Computed values

IrBaK₂O₄ (I-4m2), biaxially strained by +2% in the (001) plane, cell otherwise fixed by M06-SX → highest spin moment of any atom 1.846 Bohr magnetons
NpAg₃O₄ (Fmmm) by GGA-PBEsol → highest spin moment of any atom 1.512 Bohr magnetons
MoCuO₄ (Cmcm) by GGA-PBEsol → highest spin moment of any atom 0.627 Bohr magnetons
Mn₄Mg₂Se₄TeS (Cm) by TASK → highest spin moment of any atom 4.488 Bohr magnetons
Ba2CrNbO6 (Fm-3m), +1.6% uniaxial strain along [111] by DD-r2SCANH (remark: not the ground state) → highest spin moment of any atom 2.821 Bohr magnetons
TiAl₂MnO₆ (R3) by GGA-PBEsol (remark: not the ground state) → highest spin moment of any atom 4.030 Bohr magnetons
V₂Mo₂STe₇ (P3m1), uniaxial [0001] strain of +1%, laterally clamped by HSE06+D3(BJ) → highest spin moment of any atom 1.417 Bohr magnetons
VO2 (C2/m) by HSE06 hybrid DFT → highest spin moment of any atom 0.909 Bohr magnetons
MoCuSr₃O₆ (C2/c) by HSE06 hybrid DFT → highest spin moment of any atom 0.808 Bohr magnetons
MnCaSb₂ (P4/nmm), (001)-plane biaxial strain: +3% by TASK → highest spin moment of any atom 4.339 Bohr magnetons
Sr2Au2CoO2Se2 (I4/mmm) by HSE06 hybrid DFT → highest spin moment of any atom 2.632 Bohr magnetons
ReLi₄Cs₂O₆ (P-3m1), keeping the Cs₂Li₄UO₆ lattice by GGA-PBEsol (remark: doubtful: two programs disagree under PBEsol) → highest spin moment of any atom 0.422 Bohr magnetons
AlCr₂LaO₆ (R3) by PBEsol+U (remark: not the ground state) → highest spin moment of any atom 2.871 Bohr magnetons
RuY₂LiO₆ (C2/m), pressure: 20 GPa by WC → highest spin moment of any atom 1.791 Bohr magnetons
CsDySe₂ (R-3m), keeping the DyTlSe₂ lattice by AM05+U (remark: doubtful: the cells may be in different spin or electronic states, so their differences needn't come from the stated change) → highest spin moment of any atom 4.950 Bohr magnetons
Fe₂AgSbTe₄ (Aem2), biaxially strained by +2.4% in the (001) plane, cell otherwise fixed by HSE06 hybrid DFT → highest spin moment of any atom 3.426 Bohr magnetons
CdFeC2O6 (R-3), spins alternating (10-10) planes by HSE06 hybrid DFT → highest spin moment of any atom 3.601 Bohr magnetons
TiLiK₂Cl₆ (P-3m1) by r2SCAN meta-GGA → highest spin moment of any atom 0.857 Bohr magnetons
perovskite VSrO₃, uniaxial [110] strain of +1.5% by GGA-PBEsol (remark: doubtful) → highest spin moment of any atom 0.255 Bohr magnetons
Mn3B7O13Br (F-43c), spins up-up-down by GGA-PBEsol → highest spin moment of any atom 4.061 Bohr magnetons, ΔE vs. the calculation with initially parallel spins -2.133 meV per Mn atom
CuGeF4 (C2/c) by PBEsol+U → highest spin moment of any atom 0.772 Bohr magnetons
BaVI4 (P2/m), spins 120° spiral by LDA+U → highest spin moment of any atom 2.780 Bohr magnetons, total energy difference ΔE relative to the FM-initialised state -0.646 meV per V atom
Ti5Co4Al (P4/mmm), -1% biaxial strain in the (110) plane by WC → highest spin moment of any atom 0.566 Bohr magnetons
MoCdF₆ (R-3), (0001)-plane biaxial strain: -1.6% by PBEsol0 → highest spin moment of any atom 1.289 Bohr magnetons
NiMg₂SrF₈ (P2/m), spin-parallel state by GGA-PBEsol → highest spin moment of any atom 1.653 Bohr magnetons
FeMg₅S₆ (C2/m) by TASK → highest spin moment of any atom 3.622 Bohr magnetons
V2MoS2Se4 (P3m1) by HSE06 hybrid DFT → highest spin moment of any atom 1.225 Bohr magnetons
MnZn₄Se₄Te (I-4), keeping the Cd₄MnSe₄Te lattice by PBEsol+U → highest spin moment of any atom 4.615 Bohr magnetons
Sn₂Mn₂MgO₅ (Cm) by GGA-PBEsol (remark: not the ground state) → highest spin moment of any atom 3.929 Bohr magnetons
NiInAg₂F₈ (P2/m) by HSE06 hybrid DFT → highest spin moment of any atom 1.644 Bohr magnetons
BaVS2H (P4/mmm) by HSE06 hybrid DFT → highest spin moment of any atom 1.916 Bohr magnetons
CoPb₂TeO₆ (R-3), uniaxial [0001] strain of +3.6%, laterally clamped by GGA-PBEsol → highest spin moment of any atom 2.547 Bohr magnetons, strain-induced change in total energy 10.24 meV per atom, uniaxial stress σ (positive in tension) 7.259 GPa [observed: unstrained CoPb2TeO6 (monoclinic ordered double perovskite, P21/c): ordered moment = 2.43 μB (for Co, 5 K, neutron powder diffraction)]